First-principles data

Ag$_2$ZnSnS$_3$ (space group I-42m) by r²SCAN+rVV10 → formation energy -0.4 eV/atom
In$_4$C (space group P-1) by r²SCAN → net magnetic moment 0.0 μB/atom
Ta$_2$B$_2$C (space group P-6m2) by r²SCAN → theoretical band gap 0.0 eV
NiAl3Ge3 (space group P-3m1) by r²SCAN → formation energy -0.2 eV/atom
RuV$_2$O$_6$ (space group P2$_1$) by r²SCAN+U → formation energy -2.1 eV/atom
Cu$_2$Mo$_2$S$_5$ (space group P-1) by r²SCAN+rVV10 → density 5.20 g/cm³, energy above competing phases 33 meV/atom, cohesive energy 4.66 eV/atom, states at Fermi level 0.08 per eV per atom
CoC4 (space group P-3m1) by r²SCAN+rVV10 → volume 7 Å³/atom
hcp Au, non-spin-polarized by r²SCAN+rVV10 → volume 17 Å³/atom; vs experimental value: Au (P63/mmc): volume = 17.77 Å³/atom (diffraction)